Computed values

Crystal & Space group & Case & lab value & Method & Volume [Å³/atom] \\
\hline
4H-Au & - & started as P63/mmc & Au (Fm-3m): volume 16.96 Å³/atom (diffraction) & EAM (force field) & 16.8 \\
PdSiS$_{3}$ & C2/m & - & - & r²SCAN+rVV10 & 20.7 \\